First-principles data

Crystal & Space group & Case & Functional & Remark & Result & experimental value \\
\hline
YNbS4 & C2/c, #15 & - & GGA-PBEsol & - & formation enthalpy -1.38 eV per atom & - \\
FeTaO4 & I-4m2 & -2.4% biaxial strain in the (001) plane & r²SCAN & doubtful: the result may have an error that comes from the set-up or the analysis & highest spin moment of any atom 3.919 μ_B & unstrained FeTaO4 (P42/mnm): ordered moment 2.96 μB (for Fe, 77 K) \\
Ra2YSbO6 & Fm-3m, #225 & - & BEEF-vdW & - & elastic Debye temperature θD 413.3 K & - \\
NaAg4Br5 & I4/mmm, #139 & -1.6% biaxial strain in the (001) plane & HSE06 & - & strain component in the direction normal to (001) 1.750 % & - \\
CsRbSrS2O8 & R3m & on the lattice of CsRbSrSe2O8 & HISS & - & theoretical Eg^dir 8.140 eV & - \\
LaRu2Ga3 & P6/mmm, #191 & - & GGA-PBEsol & - & second-order elastic constant C33 255.3 GPa; second-order elastic constant C44 62.91 GPa; direction-averaged Drude plasma frequency 3.864 eV; unscreened plasma energy in the basal plane 3.064 eV; c-axis Drude plasma frequency 5.101 eV; product of resistivity and electron mean free path, averaged over directions 13.57 10⁻¹⁶ Ω m² & - \\
Mg2ZrO4 & C2/m, #12 & - & r²SCAN & - & effective mass of electrons 0.83 m0 & - \\
Zr2Si & I4/mcm, #140 & +1.6% biaxial strain in the (001) plane, other dimensions held & HSE06 & - & theoretical bandgap energy 0.00 eV & unstrained Zr2Si (tetragonal, I4/mcm): band gap 0 eV (metallic, no gap) \\
Ba3Lu4O9 & R3, #146 & +0.75% uniaxial strain along [1-100] & r²SCAN & - & mean transverse normal strain -0.202 % & - \\
NbRh2Pd & P4/mmm, #123 & - & HSE06 & - & mean density of states in a window of roughly ±0.2 eV centred on EF 0.633 states/eV per atom; average electron speed at the Fermi level 4.040 10⁵ m/s; VRH shear modulus G 128.7 GPa; isotropic Young's modulus in the Voigt–Reuss–Hill (VRH) scheme 332.1 GPa; second-order elastic constant C11 386.3 GPa; second-order elastic constant C12 200.3 GPa & - \\
Cu2AgVTe4 & P-42m, #111 & - & TM & doubtful: the cell and its end members may not have kept one structure & formation energy referenced to the P-43m phases of Cu3VTe4 and Ag3VTe4 -6.331 meV atom⁻¹ & - \\
ZrTiCu2Si4 & P4mm, #99 & - & LDA & - & V/N 14.0 Å3/atom & - \\
ZrCo2As2 & I4/mmm, #139 & on the lattice of ZrCo2P2 & HSE06 & without LO-TO splitting & maximum zone-center phonon frequency (no LO-TO splitting) 417 cm⁻¹ & - \\
zinc-blende CdSe & - & - & SCAN+rVV10 & - & V/N 28.4 Å3/atom & CdSe (P63mc): volume 28.05 Å³/atom (diffraction) \\
GaB2P3 & P3m1, #156 & +1.6% biaxial strain in the (0001) plane & LDA & - & strain-induced change in total energy 6.064 meV atom⁻¹; mean in-plane stress σ∥ (positive = tensile) 4.382 GPa & - \\
Ca2AuB & R3m, #160 & - & SevenNet-l3i5 (machine-learned potential) & - & formation enthalpy -0.17 eV per atom & - \\
RbTlO & R3m, #160 & - & GGA-PBEsol & - & effective mass of electrons 0.26 m0 & - \\
LuScIn4S8 & C2/m & -3% biaxial strain in the (010) plane, other dimensions held & r²SCAN & - & mean density of states in a window of roughly ±0.4 eV centred on EF 0.365 states/eV per atom; strain-induced change in total energy 19.34 meV atom⁻¹; mean in-plane stress σ∥ (positive = tensile) -4.571 GPa & - \\
Ti2NbCu3 & P-6m2 & - & MACE-MPA-0 (machine-learned potential) & - & lowest optical-branch frequency at the BZ center (negative for an imaginary mode) 40.27 cm⁻¹ & - \\
Zr2Cu2GeSiSb2 & P-4m2 & on the lattice of Zr2Cu2GeSiAs2 & GGA-PBEsol & - & mean density of states in a window of roughly ±0.2 eV centred on EF 0.214 states/eV per atom & - \\
Na2LiTaO4 & Cm, #8 & - & GGA-PBEsol & - & VRH shear modulus G 34.55 GPa; isotropic Young's modulus in the Voigt–Reuss–Hill (VRH) scheme 87.33 GPa; max. Γ phonon freq. (computed cell) 719.8 cm⁻¹; Poisson's ratio (Voigt–Reuss–Hill average) 0.264; vL (polycrystal) 4.464 km/s; S-wave velocity of the polycrystalline material 2.529 km/s & - \\
Pb4S2SeTe & R3m, #160 & - & GGA-PBEsol & - & formation enthalpy -0.50 eV per atom & - \\
Hg4S3Te & R3m, #160 & - & GGA-PBEsol & - & second-order elastic constant C44 11.51 GPa; Poisson's ratio (Voigt–Reuss–Hill average) 0.380; vL (polycrystal) 3.047 km/s; S-wave velocity of the polycrystalline material 1.343 km/s; elastic Debye temperature θD 149.5 K & - \\
SnGe & P3m1 & - & r²SCAN & - & unit-cell edge length a 4.320 Å; cell length c 14.25 Å; theoretical density 5.517 g/cm3; average nearest-neighbor distance ⟨dNN⟩ 2.608 Å; smallest first-neighbour distance of germanium 2.478 Å; longest Ge bond length in the first coordination shell 2.664 Å & - \\